Relaxed structures from a DFT study of Ir on C's site in Si2CN4 (Aea2)

They can include metastable forms and reference structures, such as a clean host or a free molecule. Learned potentials proposed many of the starting structures, and made any amorphous part.

A periodic cell (C11IrN48Si24, charge +1), relaxed in HSE06 with forces of up to 0.27 eV/Å left:
84
Lattice="10.9346 0 0 5.4673 -6.963 -7.2743 5.4673 6.963 -7.2743" pbc="T T T"
C 16.39 0.019 -14.322
N 19.307 -1.188 -11.964
N 13.792 -1.134 -11.867
C 19.148 0.001 -11.928
C 13.677 0.06 -11.866
N 18.994 1.188 -11.858
N 13.564 1.256 -11.816
Si 7.671 -4.104 -9.687
Si 13.097 -4.109 -9.699
Si 10.403 -2.763 -9.698
Si 15.828 -2.797 -9.703
Si 16.993 2.716 -9.717
Si 11.445 2.88 -9.69
Si 14.269 4.143 -9.655
Si 8.699 4.186 -9.677
N 10.746 -1.126 -9.466
C 16.408 -0.043 -9.462
C 10.958 0.055 -9.465
N 16.861 1.063 -9.46
N 15.954 -1.149 -9.412
N 11.177 1.234 -9.418
N 11.62 -3.732 -8.932
N 17.125 -3.622 -8.942
N 14.37 -3.3 -8.911
N 8.908 -3.164 -8.939
N 7.501 3.206 -8.916
N 12.929 3.366 -8.927
N 15.671 3.485 -8.924
N 10.213 3.814 -8.933
N 5.654 5.388 -7.418
N 16.167 -5.534 -7.266
Si 11.451 -4.126 -7.259
Si 5.974 -3.956 -7.28
Si 8.731 -2.816 -7.264
Si 14.161 -2.804 -7.265
Si 7.73 2.765 -7.263
Si 13.089 2.831 -7.287
Si 15.894 3.785 -7.256
Si 10.382 4.175 -7.258
C 13.576 -0.003 -7.164
N 13.438 1.187 -7.189
N 11.081 -5.756 -7.058
N 13.701 -1.193 -7.109
C 8.303 -0.008 -7.062
N 8.297 1.19 -7.086
N 8.324 -1.205 -6.984
N 10.776 5.794 -6.997
N 7.495 -3.778 -6.509
N 12.971 -3.792 -6.511
N 10.232 -3.176 -6.496
N 15.695 -3.033 -6.495
N 6.177 2.897 -6.48
N 11.602 3.201 -6.508
N 14.373 3.682 -6.5
N 8.862 3.826 -6.51
Si 13.137 -4.152 -4.84
Si 7.665 -4.095 -4.82
Si 4.904 -2.773 -4.805
Si 10.418 -2.791 -4.831
Si 6.003 2.767 -4.777
Si 11.453 2.839 -4.833
Si 14.207 4.137 -4.846
Si 8.716 4.201 -4.844
N 10.861 -1.177 -4.602
C 10.967 0.018 -4.606
N 5.274 -1.165 -4.465
N 11.068 1.213 -4.548
C 5.454 0.015 -4.425
N 5.646 1.194 -4.303
N 6.138 -3.752 -4.095
N 11.609 -3.81 -4.095
N 3.394 -3.164 -4.076
N 8.867 -3.059 -4.074
N 7.515 3.214 -4.082
N 12.977 3.193 -4.092
N 4.795 3.807 -4.102
N 10.232 3.82 -4.1
N 7.867 1.109 -2.292
N 2.884 -1.14 -2.176
C 2.681 0.04 -2.164
C 8.313 0.027 -2.172
N 2.464 1.22 -2.101
N 8.922 -1.045 -1.919
Ir 10.307 -0.133 -0.518

A periodic cell (C11IrN48Si24, charge +2, net moment 1 μB), relaxed in DD-RSH-CAM with forces of up to 0.22 eV/Å left:
84
Lattice="10.9346 0 0 5.4673 -6.963 -7.2743 5.4673 6.963 -7.2743" pbc="T T T"
C 16.409 -0.01 -14.361
C 13.67 0.03 -11.966
N 13.46 1.203 -12.036
N 19.243 -1.243 -11.854
N 13.869 -1.144 -11.886
C 19.108 -0.055 -11.903
N 18.973 1.128 -11.911
Si 13.142 -4.164 -9.687
Si 10.411 -2.856 -9.69
Si 15.813 -2.773 -9.695
Si 11.473 2.769 -9.703
Si 16.956 2.776 -9.713
Si 8.776 4.034 -9.699
Si 14.186 4.123 -9.69
Si 7.604 -4.128 -9.644
N 10.682 -1.213 -9.451
C 10.925 -0.045 -9.503
C 16.421 -0.003 -9.467
N 11.164 1.124 -9.517
N 16.734 1.143 -9.452
N 16.116 -1.151 -9.429
N 11.635 -3.796 -8.932
N 17.076 -3.663 -8.898
N 8.913 -3.319 -8.915
N 14.35 -3.209 -8.917
N 12.953 3.194 -8.93
N 7.482 3.272 -8.911
N 15.676 3.641 -8.948
N 10.238 3.693 -8.917
N 16.323 5.731 -7.406
Si 11.475 -4.169 -7.261
Si 8.8 -2.771 -7.275
Si 14.135 -2.772 -7.269
Si 7.7 2.836 -7.253
Si 13.112 2.813 -7.265
Si 15.844 3.944 -7.301
Si 10.42 4.138 -7.259
Si 6.014 -3.789 -7.21
N 8.495 -1.125 -7.188
N 13.667 -1.173 -7.082
C 8.261 0.04 -7.141
C 13.584 0.014 -7.074
N 8.029 1.207 -7.063
N 10.772 5.774 -7.125
N 11.094 -5.793 -7.02
N 13.495 1.201 -7.017
N 5.71 -5.521 -6.779
N 12.986 -3.801 -6.51
N 7.513 -3.59 -6.477
N 10.265 -3.194 -6.503
N 15.669 -2.999 -6.483
N 6.187 3.216 -6.487
N 11.635 3.202 -6.478
N 8.905 3.798 -6.503
N 14.366 3.757 -6.5
Si 13.143 -4.201 -4.855
Si 7.673 -4.107 -4.84
Si 4.923 -2.766 -4.785
Si 10.424 -2.835 -4.831
Si 6.017 2.818 -4.813
Si 11.44 2.788 -4.826
Si 14.189 4.106 -4.81
Si 8.735 4.175 -4.832
N 10.786 -1.206 -4.551
C 5.459 0.017 -4.568
C 10.918 -0.023 -4.619
N 5.674 1.185 -4.62
N 11.06 1.161 -4.611
N 5.23 -1.149 -4.458
N 11.645 -3.802 -4.092
N 6.163 -3.749 -4.088
N 3.428 -3.245 -4.078
N 8.91 -3.202 -4.075
N 7.512 3.219 -4.075
N 4.767 3.742 -4.081
N 10.239 3.775 -4.074
N 12.978 3.089 -4.05
N 3.057 -1.165 -2.284
C 2.646 -0.09 -2.163
C 8.242 -0.02 -2.201
N 8.032 1.151 -2.221
N 8.487 -1.19 -2.127
N 2.024 0.985 -1.899
Ir 0.61 0.19 -0.62

A periodic cell (C11IrN48Si24, charge +1), relaxed in DD-RSH-CAM with forces of up to 0.12 eV/Å left:
84
Lattice="10.9346 0 0 5.4673 -6.963 -7.2743 5.4673 6.963 -7.2743" pbc="T T T"
C 16.384 0.048 -14.334
Ir 10.413 -0.091 -13.572
N 19.817 -0.958 -12.274
C 19.225 0.108 -12.025
N 13.87 -1.129 -11.874
C 13.674 0.047 -11.898
N 13.47 1.223 -11.882
N 18.804 1.185 -11.858
Si 7.693 -4.073 -9.694
Si 13.17 -4.129 -9.674
Si 10.442 -2.79 -9.69
Si 15.875 -2.791 -9.688
Si 16.949 2.815 -9.718
Si 11.434 2.867 -9.7
Si 8.704 4.197 -9.679
Si 14.19 4.165 -9.679
N 16.672 1.171 -9.555
N 16.239 -1.165 -9.462
N 10.739 -1.137 -9.514
C 10.923 0.042 -9.519
C 16.447 0.004 -9.525
N 11.091 1.222 -9.498
N 11.665 -3.726 -8.921
N 17.119 -3.715 -8.916
N 8.939 -3.174 -8.927
N 14.387 -3.174 -8.917
N 7.486 3.234 -8.922
N 12.933 3.251 -8.937
N 15.673 3.651 -8.941
N 10.209 3.813 -8.928
Si 11.48 -4.113 -7.258
Si 8.769 -2.792 -7.263
Si 14.186 -2.745 -7.269
Si 7.723 2.782 -7.273
Si 13.076 2.831 -7.284
Si 15.887 3.809 -7.278
Si 10.375 4.202 -7.262
Si 6.001 -3.932 -7.23
N 13.69 -1.158 -7.069
C 8.312 0.009 -7.101
C 13.548 0.022 -7.104
N 8.254 1.197 -7.138
N 13.389 1.199 -7.098
N 11.126 -5.743 -7.031
N 8.382 -1.176 -7.027
N 10.715 5.837 -7.037
N 5.489 5.409 -6.882
N 5.342 -5.47 -6.72
N 13.002 -3.757 -6.505
N 7.525 -3.717 -6.501
N 10.265 -3.152 -6.499
N 15.716 -2.964 -6.507
N 6.179 2.923 -6.497
N 11.616 3.272 -6.504
N 14.375 3.663 -6.505
N 8.871 3.814 -6.503
Si 14.289 4.172 -4.879
Si 7.668 -4.1 -4.828
Si 13.101 -4.05 -4.837
Si 4.918 -2.746 -4.808
Si 10.389 -2.728 -4.838
Si 6.049 2.767 -4.786
Si 11.489 2.903 -4.836
Si 8.734 4.192 -4.832
N 10.717 -1.081 -4.63
C 10.988 0.082 -4.63
N 11.267 1.243 -4.592
N 5.196 -1.136 -4.453
C 5.462 0.02 -4.448
N 5.723 1.178 -4.375
N 6.152 -3.712 -4.092
N 11.623 -3.678 -4.083
N 3.423 -3.201 -4.068
N 8.892 -3.139 -4.08
N 7.534 3.229 -4.065
N 12.98 3.413 -4.069
N 4.813 3.771 -4.091
N 10.239 3.799 -4.078
C 2.709 0.054 -2.277
N 2.552 1.238 -2.302
N 2.861 -1.129 -2.221
C 8.263 0.023 -2.178
N 8.062 1.197 -2.171
N 8.476 -1.151 -2.131

A periodic cell (C11IrN48Si24, charge +1), relaxed in DD-RSH-CAM with forces of up to 0.39 eV/Å left:
84
Lattice="10.9346 0 0 5.4673 -6.963 -7.2743 5.4673 6.963 -7.2743" pbc="T T T"
C 16.386 0.046 -14.332
Ir 10.35 -0.092 -13.517
N 19.777 -0.987 -12.232
C 19.201 0.09 -11.998
N 13.868 -1.127 -11.871
C 13.675 0.049 -11.902
N 13.477 1.225 -11.891
N 18.815 1.185 -11.85
Si 7.69 -4.073 -9.69
Si 13.167 -4.129 -9.675
Si 10.44 -2.792 -9.686
Si 15.873 -2.782 -9.69
Si 16.948 2.826 -9.713
Si 11.437 2.862 -9.699
Si 8.708 4.2 -9.677
Si 14.188 4.17 -9.68
N 16.217 -1.152 -9.455
N 10.745 -1.141 -9.505
C 10.926 0.038 -9.515
C 16.44 0.014 -9.512
N 11.09 1.219 -9.504
N 16.682 1.179 -9.536
N 11.665 -3.727 -8.92
N 17.118 -3.701 -8.918
N 8.935 -3.169 -8.927
N 14.388 -3.179 -8.916
N 7.487 3.243 -8.92
N 12.937 3.247 -8.938
N 15.676 3.676 -8.938
N 10.213 3.808 -8.93
Si 11.477 -4.114 -7.257
Si 8.767 -2.787 -7.262
Si 14.189 -2.757 -7.265
Si 7.72 2.796 -7.271
Si 13.082 2.828 -7.282
Si 15.885 3.868 -7.277
Si 10.378 4.2 -7.264
Si 6.003 -3.965 -7.241
N 13.719 -1.161 -7.06
C 8.304 0.018 -7.095
C 13.564 0.017 -7.094
N 8.222 1.204 -7.122
N 13.393 1.194 -7.089
N 11.127 -5.744 -7.026
N 8.398 -1.166 -7.033
N 10.719 5.836 -7.038
N 5.441 -5.569 -6.884
N 5.532 5.454 -6.876
N 12.999 -3.759 -6.503
N 7.518 -3.711 -6.504
N 10.261 -3.156 -6.497
N 15.716 -3.011 -6.506
N 6.179 2.98 -6.499
N 11.617 3.269 -6.503
N 14.374 3.68 -6.508
N 8.876 3.815 -6.5
Si 14.275 4.161 -4.872
Si 7.67 -4.099 -4.832
Si 13.102 -4.052 -4.835
Si 4.923 -2.755 -4.815
Si 10.389 -2.731 -4.837
Si 6.043 2.773 -4.793
Si 11.48 2.9 -4.835
Si 8.731 4.197 -4.832
N 10.728 -1.087 -4.624
C 10.98 0.079 -4.625
N 11.242 1.244 -4.589
N 5.206 -1.142 -4.479
C 5.468 0.016 -4.481
N 5.724 1.176 -4.42
N 6.153 -3.722 -4.094
N 11.622 -3.683 -4.083
N 3.428 -3.201 -4.068
N 8.89 -3.137 -4.08
N 7.528 3.231 -4.066
N 12.969 3.4 -4.066
N 4.807 3.765 -4.086
N 10.235 3.808 -4.078
C 2.715 0.058 -2.271
N 2.553 1.24 -2.291
N 2.876 -1.124 -2.226
C 8.256 0.024 -2.174
N 8.047 1.197 -2.175
N 8.475 -1.149 -2.122

A periodic cell (C11IrN48Si24, charge -1), relaxed in DD-RSH-CAM with forces of up to 0.64 eV/Å left:
84
Lattice="10.9346 0 0 5.4673 -6.963 -7.2743 5.4673 6.963 -7.2743" pbc="T T T"
C 16.419 -0.002 -14.381
N 13.918 -1.157 -11.908
N 19.337 -1.193 -11.891
C 13.711 0.018 -11.915
C 19.031 -0.043 -11.867
N 13.523 1.194 -11.867
N 18.695 1.098 -11.79
Si 7.683 -4.167 -9.698
Si 13.171 -4.14 -9.705
Si 10.424 -2.82 -9.706
Si 15.905 -2.833 -9.697
Si 11.488 2.831 -9.715
Si 16.939 2.804 -9.715
Si 8.737 4.121 -9.71
Si 14.224 4.145 -9.714
N 10.733 -1.167 -9.505
N 16.258 -1.193 -9.505
C 10.953 0.005 -9.535
C 16.429 -0.013 -9.514
N 11.171 1.177 -9.517
N 16.599 1.164 -9.48
N 15.694 3.698 -8.958
N 17.126 -3.772 -8.941
N 11.669 -3.743 -8.945
N 8.926 -3.228 -8.949
N 14.395 -3.197 -8.943
N 7.511 3.181 -8.946
N 12.98 3.224 -8.947
N 10.241 3.742 -8.944
Si 5.975 -4.194 -7.251
Si 11.504 -4.148 -7.281
Si 8.755 -2.84 -7.281
Si 14.222 -2.793 -7.276
Si 7.689 2.801 -7.277
Si 13.167 2.842 -7.283
Si 10.416 4.142 -7.283
Si 15.933 4.158 -7.303
N 5.516 5.739 -7.281
N 11.15 -5.791 -7.098
N 8.443 -1.19 -7.08
N 13.747 -1.174 -7.098
C 8.256 -0.013 -7.097
C 13.629 0.011 -7.104
N 8.076 1.164 -7.074
N 13.495 1.196 -7.071
N 10.75 5.786 -7.08
Ir 5.389 -6.482 -6.793
N 15.767 -3.014 -6.565
N 7.521 -3.761 -6.524
N 13.015 -3.792 -6.519
N 10.268 -3.215 -6.524
N 6.182 3.13 -6.526
N 11.658 3.218 -6.52
N 8.919 3.754 -6.519
N 14.402 3.769 -6.527
N 4.658 -5.423 -5.76
Si 7.688 -4.136 -4.861
Si 4.941 -2.806 -4.862
Si 10.429 -2.82 -4.857
Si 6.027 2.807 -4.856
Si 11.492 2.82 -4.855
Si 14.229 4.136 -4.862
Si 8.756 4.159 -4.855
Si 13.157 -4.2 -4.849
N 10.76 -1.171 -4.67
C 10.955 0.003 -4.678
N 11.148 1.179 -4.655
C 5.461 0.003 -4.586
N 5.717 1.168 -4.584
N 5.2 -1.157 -4.534
N 6.206 -3.7 -4.088
N 11.657 -3.746 -4.098
N 3.452 -3.253 -4.093
N 8.921 -3.19 -4.111
N 7.525 3.22 -4.095
N 13 3.184 -4.098
N 4.793 3.749 -4.096
N 10.258 3.754 -4.096
N 2.943 -1.197 -2.244
N 8.414 -1.173 -2.24
C 2.737 -0.025 -2.237
C 8.23 0.003 -2.248
N 2.545 1.152 -2.2
N 8.027 1.179 -2.231

A periodic cell (C11IrN48Si24, charge -4, atomic moments summing to 0.8 μB), relaxed in r2SCAN with forces of up to 0.22 eV/Å left:
84
Lattice="10.9346 0 0 5.4673 -6.963 -7.2743 5.4673 6.963 -7.2743" pbc="T T T"
C 16.385 -0.014 -14.399
Ir 10.499 0.011 -12.574
C 19.574 0.107 -12.011
N 19.564 -1.201 -11.892
C 13.834 0.009 -11.751
N 18.653 0.997 -11.847
N 13.957 -1.194 -11.733
N 13.801 1.214 -11.684
C 10.856 0.046 -10.419
Si 10.421 -2.709 -9.824
N 10.835 -1.134 -9.811
Si 11.404 2.736 -9.774
Si 14.125 4.078 -9.769
Si 7.69 -4.14 -9.68
Si 13.101 -4.15 -9.725
Si 15.894 -2.913 -9.66
N 11.037 1.145 -9.71
Si 16.853 2.802 -9.682
Si 8.696 4.09 -9.736
N 16.326 -1.275 -9.41
C 16.425 -0.064 -9.427
N 16.523 1.139 -9.36
N 11.609 -3.733 -8.982
N 14.349 -3.227 -8.957
N 8.902 -3.12 -8.99
N 12.916 3.134 -8.962
N 7.45 3.195 -8.959
N 10.191 3.736 -8.951
N 15.647 3.797 -8.962
N 17.067 -3.948 -8.896
Si 11.445 -4.138 -7.324
Si 14.158 -2.885 -7.277
Si 8.804 -2.716 -7.324
Si 13.097 2.78 -7.302
Si 7.624 2.895 -7.279
Si 10.385 4.119 -7.296
Si 15.823 4.309 -7.264
N 11 -5.776 -7.158
Si 6.064 -4.211 -7.129
N 13.687 -1.27 -7.061
N 8.611 -1.046 -7.116
C 13.552 -0.07 -7.082
C 8.357 0.125 -7.099
N 10.821 5.746 -7.061
N 13.421 1.126 -7.027
N 8.116 1.303 -7.003
N 5.223 5.884 -6.942
N 7.555 -3.538 -6.572
N 15.68 -3.172 -6.563
N 6.104 3.163 -6.564
N 12.96 -3.884 -6.538
N 10.274 -3.169 -6.541
N 11.574 3.134 -6.522
N 14.311 3.698 -6.546
N 8.855 3.867 -6.523
N 6.231 -5.482 -6.004
Si 7.442 -4.369 -5.029
Si 4.866 -2.857 -4.868
Si 5.992 2.767 -4.908
Si 14.213 4.135 -4.884
Si 13.076 -4.323 -4.842
Si 10.319 -2.899 -4.835
Si 11.465 2.78 -4.841
Si 8.733 4.154 -4.827
N 4.993 -1.166 -4.658
C 5.426 -0.043 -4.697
N 5.854 1.084 -4.688
N 10.742 -1.245 -4.585
C 10.935 -0.058 -4.613
N 11.135 1.136 -4.583
N 8.808 -3.233 -4.15
N 11.567 -3.839 -4.093
N 6.173 -3.583 -4.073
N 3.363 -3.285 -4.121
N 7.495 3.182 -4.128
N 12.943 3.204 -4.08
N 4.715 3.538 -4.116
N 10.231 3.707 -4.074
N 8.233 -1.228 -2.259
C 8.117 -0.032 -2.25
N 2.895 -1.214 -2.244
C 2.779 -0.012 -2.249
N 2.695 1.193 -2.225
N 7.981 1.173 -2.2

A periodic cell (C11IrN48Si24, charge -2, net moment 3 μB), relaxed in DD-RSH-CAM:
84
Lattice="10.9346 0 0 5.4673 -6.963 -7.2743 5.4673 6.963 -7.2743" pbc="T T T"
C 16.407 0.012 -14.359
Ir 11.39 -0.18 -13.267
C 13.199 -0.06 -12.285
N 13.838 -1.102 -11.95
N 13.343 1.177 -11.969
C 19.051 0.002 -11.819
N 18.878 1.188 -11.819
N 19.173 -1.178 -11.743
Si 7.725 -4.049 -9.78
Si 13.193 -4.159 -9.704
Si 10.461 -2.847 -9.719
Si 15.897 -2.757 -9.718
Si 11.439 2.818 -9.737
Si 16.942 2.884 -9.679
Si 14.189 4.107 -9.659
Si 8.741 4.206 -9.716
C 10.927 -0.003 -9.582
N 11.009 1.188 -9.578
N 10.831 -1.191 -9.54
C 16.376 0.067 -9.483
N 16.609 1.237 -9.466
N 16.142 -1.1 -9.441
N 17.171 -3.644 -8.972
N 12.945 3.131 -8.955
N 10.237 3.788 -8.957
N 11.697 -3.763 -8.923
N 8.969 -3.182 -8.933
N 14.419 -3.228 -8.943
N 7.512 3.272 -8.947
N 15.711 3.802 -8.887
Si 6.109 -4.06 -7.301
Si 11.503 -4.143 -7.26
Si 14.241 -2.882 -7.275
Si 8.82 -2.76 -7.283
Si 13.02 2.651 -7.298
Si 7.716 2.842 -7.294
Si 10.397 4.157 -7.283
C 8.387 0.065 -7.159
N 13.052 0.96 -7.24
N 8.223 1.24 -7.178
Si 15.788 3.94 -7.15
N 6.013 -5.703 -7.058
N 8.572 -1.107 -7.107
C 13.47 -0.147 -7.147
N 10.787 5.796 -7.093
N 11.098 -5.769 -7.048
N 13.86 -1.264 -7.018
N 13.014 -3.821 -6.505
N 7.557 -3.57 -6.494
N 10.304 -3.163 -6.5
N 15.746 -3.189 -6.531
N 6.204 3.023 -6.532
N 11.583 3.188 -6.528
N 14.321 3.321 -6.51
N 8.895 3.82 -6.531
N 4.726 5.271 -6.142
Si 14.427 4.306 -5.048
Si 7.666 -4.136 -4.873
Si 4.941 -2.81 -4.87
Si 8.72 4.256 -4.862
Si 13.143 -4.148 -4.822
Si 10.41 -2.77 -4.826
Si 6.072 2.78 -4.83
Si 11.52 2.906 -4.828
N 5.23 -1.168 -4.645
N 10.703 -1.113 -4.612
C 5.525 -0.017 -4.619
C 10.922 0.068 -4.617
N 11.133 1.239 -4.585
N 5.828 1.129 -4.544
N 6.178 -3.695 -4.095
N 11.652 -3.689 -4.07
N 3.444 -3.191 -4.1
N 8.926 -3.232 -4.059
N 7.57 3.195 -4.087
N 13.03 3.296 -4.145
N 4.809 3.642 -4.053
N 10.252 3.848 -4.111
N 2.955 -1.113 -2.251
C 2.765 0.071 -2.282
N 2.589 1.245 -2.29
N 8.325 -1.216 -2.189
C 8.194 -0.03 -2.207
N 8.045 1.153 -2.194

A periodic cell (C11IrN48Si24, charge -2, net moment 1 μB), relaxed in DD-RSH-CAM:
84
Lattice="10.9346 0 0 5.4673 -6.963 -7.2743 5.4673 6.963 -7.2743" pbc="T T T"
C 16.424 -0.007 -14.374
Ir 11.742 -0.009 -13.455
C 13.283 -0.16 -12.281
N 13.272 1.139 -12.142
N 19.314 -1.214 -11.915
C 19.127 -0.037 -11.926
N 18.907 1.134 -11.878
N 14.046 -1.072 -11.8
Si 7.659 -4.138 -9.675
Si 13.166 -4.145 -9.708
Si 10.425 -2.83 -9.719
Si 15.876 -2.817 -9.697
Si 11.452 2.834 -9.73
Si 16.932 2.801 -9.696
Si 8.712 4.141 -9.693
Si 14.202 4.113 -9.703
C 10.946 -0.002 -9.566
N 10.761 -1.181 -9.537
C 16.414 -0.013 -9.498
N 11.118 1.179 -9.533
N 16.638 1.157 -9.49
N 16.214 -1.182 -9.443
N 11.657 -3.763 -8.941
N 17.114 -3.716 -8.925
N 8.927 -3.209 -8.946
N 14.378 -3.205 -8.932
N 7.491 3.2 -8.928
N 12.939 3.217 -8.938
N 10.212 3.743 -8.934
N 15.682 3.693 -8.931
Si 11.495 -4.155 -7.275
Si 8.778 -2.795 -7.281
Si 14.178 -2.775 -7.279
Si 7.69 2.812 -7.258
Si 13.105 2.825 -7.278
Si 10.377 4.145 -7.269
Si 5.972 -4.005 -7.209
Si 15.914 4.042 -7.242
N 11.155 -5.795 -7.071
N 13.599 -1.189 -7.139
N 8.585 -1.128 -7.136
C 8.38 0.04 -7.133
C 13.519 -0.003 -7.131
N 8.208 1.215 -7.094
N 13.412 1.181 -7.083
N 10.78 5.779 -7.109
N 5.58 5.511 -6.883
N 5.43 -5.437 -6.664
N 12.999 -3.789 -6.511
N 7.504 -3.58 -6.507
N 10.268 -3.221 -6.513
N 15.708 -2.891 -6.539
N 6.148 2.951 -6.524
N 11.608 3.203 -6.505
N 14.362 3.697 -6.515
N 8.876 3.81 -6.506
Si 7.635 -4.194 -4.898
Si 14.21 4.112 -4.861
Si 13.15 -4.183 -4.847
Si 10.395 -2.857 -4.837
Si 4.913 -2.765 -4.838
Si 6.036 2.782 -4.83
Si 11.455 2.81 -4.835
Si 8.732 4.264 -4.828
N 10.718 -1.199 -4.623
C 10.926 -0.024 -4.649
N 11.134 1.151 -4.643
C 5.453 0.013 -4.479
N 5.139 -1.132 -4.448
N 5.763 1.161 -4.443
N 11.647 -3.775 -4.09
N 6.167 -3.673 -4.089
N 8.902 -3.264 -4.087
N 3.422 -3.227 -4.083
N 7.518 3.239 -4.086
N 12.968 3.185 -4.084
N 4.771 3.71 -4.097
N 10.234 3.743 -4.081
N 2.906 -1.178 -2.223
N 8.42 -1.189 -2.232
C 2.713 -0.001 -2.22
C 8.237 -0.01 -2.246
N 2.539 1.177 -2.205
N 8.039 1.167 -2.24

A periodic cell (C11IrN48Si24, charge +1, net moment 4 μB), relaxed in DD-RSH-CAM with forces of up to 0.15 eV/Å left:
84
Lattice="10.9346 0 0 5.4673 -6.963 -7.2743 5.4673 6.963 -7.2743" pbc="T T T"
C 16.413 0.007 -14.337
N 19.333 -1.187 -11.942
N 13.846 -1.146 -11.883
C 13.671 0.032 -11.91
C 19.153 -0.008 -11.929
N 13.496 1.212 -11.896
N 18.972 1.169 -11.881
Si 7.682 -4.128 -9.67
Si 13.12 -4.092 -9.688
Si 10.408 -2.796 -9.683
Si 15.859 -2.8 -9.686
Si 11.444 2.833 -9.685
Si 16.98 2.77 -9.693
Si 14.229 4.084 -9.659
Si 8.723 4.172 -9.674
N 10.749 -1.16 -9.472
C 10.941 0.016 -9.49
C 16.41 -0.017 -9.474
N 16.741 1.125 -9.469
N 11.138 1.192 -9.467
N 16.076 -1.158 -9.432
N 11.64 -3.748 -8.916
N 17.124 -3.677 -8.92
N 14.387 -3.27 -8.901
N 8.918 -3.191 -8.917
N 7.508 3.22 -8.908
N 12.941 3.248 -8.915
N 15.691 3.611 -8.911
N 10.227 3.779 -8.919
Si 8.768 -2.796 -7.253
Si 7.711 2.809 -7.254
Si 13.099 2.801 -7.255
Si 10.402 4.162 -7.253
Si 11.474 -4.141 -7.244
Si 6.027 -3.983 -7.246
Si 14.185 -2.809 -7.249
Si 15.871 3.933 -7.247
N 16.216 5.647 -7.208
N 11.136 -5.779 -7.055
N 5.502 -5.642 -7.138
N 13.771 -1.192 -7.09
C 8.27 0.013 -7.059
C 13.601 -0.015 -7.11
N 8.121 1.193 -7.05
N 13.421 1.161 -7.097
N 8.423 -1.167 -7.02
N 10.769 5.793 -7.038
N 12.987 -3.784 -6.495
N 7.522 -3.714 -6.483
N 10.255 -3.196 -6.482
N 15.708 -3.095 -6.486
N 6.195 3.111 -6.473
N 11.618 3.207 -6.488
N 14.368 3.679 -6.483
N 8.896 3.796 -6.493
Si 13.152 -4.159 -4.826
Si 7.672 -4.115 -4.819
Si 4.926 -2.783 -4.803
Si 10.426 -2.804 -4.818
Si 6.01 2.805 -4.796
Si 11.462 2.826 -4.819
Si 14.201 4.132 -4.829
Si 8.738 4.183 -4.832
N 10.78 -1.171 -4.59
C 10.949 0.009 -4.612
N 11.107 1.191 -4.579
N 5.273 -1.158 -4.531
C 5.479 0.012 -4.545
N 5.7 1.182 -4.498
N 11.642 -3.775 -4.073
N 6.163 -3.738 -4.074
N 3.428 -3.192 -4.065
N 8.899 -3.154 -4.059
N 7.513 3.231 -4.067
N 12.969 3.204 -4.064
N 4.777 3.767 -4.075
N 10.234 3.782 -4.072
N 7.963 1.14 -2.276
N 2.919 -1.153 -2.187
C 2.715 0.021 -2.187
C 8.213 -0.017 -2.235
N 2.511 1.196 -2.147
N 8.659 -1.143 -2.011
Ir 9.968 0.071 -0.735

A periodic cell (C11IrN48Si24, charge +1), relaxed in DD-RSH-CAM with forces of up to 0.12 eV/Å left:
84
Lattice="10.9346 0 0 5.4673 -6.963 -7.2743 5.4673 6.963 -7.2743" pbc="T T T"
C 16.408 0.006 -14.34
N 19.34 -1.189 -11.955
N 13.846 -1.142 -11.887
C 13.668 0.036 -11.913
C 19.155 -0.011 -11.94
N 13.493 1.216 -11.897
N 18.972 1.167 -11.895
Si 7.678 -4.121 -9.674
Si 13.136 -4.086 -9.683
Si 10.415 -2.797 -9.686
Si 15.858 -2.788 -9.699
Si 11.44 2.839 -9.69
Si 16.982 2.764 -9.704
Si 14.235 4.094 -9.659
Si 8.715 4.174 -9.675
N 10.761 -1.16 -9.476
N 16.076 -1.151 -9.451
C 10.949 0.018 -9.494
C 16.422 -0.015 -9.491
N 16.766 1.12 -9.485
N 11.142 1.194 -9.47
N 11.646 -3.754 -8.92
N 17.13 -3.643 -8.93
N 8.925 -3.2 -8.921
N 14.389 -3.244 -8.902
N 7.501 3.222 -8.911
N 12.932 3.275 -8.918
N 15.682 3.57 -8.918
N 10.219 3.781 -8.923
Si 5.996 -3.944 -7.265
Si 8.763 -2.808 -7.257
Si 7.707 2.794 -7.259
Si 13.081 2.808 -7.262
Si 15.856 3.867 -7.25
Si 10.387 4.163 -7.256
N 5.422 -5.573 -7.173
Si 11.476 -4.145 -7.247
Si 14.177 -2.79 -7.25
N 16.214 5.563 -7.186
N 11.143 -5.783 -7.059
N 13.739 -1.182 -7.091
C 8.282 0.003 -7.072
C 13.571 -0.006 -7.12
N 8.138 1.184 -7.065
N 13.39 1.169 -7.116
N 8.434 -1.177 -7.033
N 10.752 5.794 -7.04
N 12.989 -3.781 -6.5
N 7.502 -3.716 -6.494
N 10.25 -3.206 -6.485
N 15.699 -3.052 -6.483
N 6.184 3.052 -6.474
N 11.606 3.214 -6.49
N 14.36 3.653 -6.477
N 8.882 3.792 -6.499
Si 13.149 -4.159 -4.832
Si 7.664 -4.113 -4.828
Si 4.919 -2.776 -4.797
Si 10.419 -2.804 -4.824
Si 6.015 2.793 -4.787
Si 11.457 2.829 -4.823
Si 14.2 4.126 -4.83
Si 8.732 4.187 -4.84
N 10.772 -1.17 -4.599
C 10.946 0.01 -4.621
N 11.108 1.191 -4.587
N 5.269 -1.16 -4.488
C 5.482 0.009 -4.502
N 5.713 1.177 -4.448
N 11.638 -3.774 -4.081
N 6.156 -3.742 -4.081
N 3.42 -3.193 -4.066
N 8.888 -3.141 -4.063
N 7.517 3.229 -4.064
N 12.965 3.206 -4.067
N 4.779 3.765 -4.078
N 10.228 3.783 -4.08
N 2.905 -1.15 -2.186
C 2.699 0.024 -2.187
C 8.289 0.004 -2.194
N 8.056 1.161 -2.227
N 2.487 1.197 -2.147
N 8.732 -1.122 -1.97
Ir 10.096 0.023 -0.599
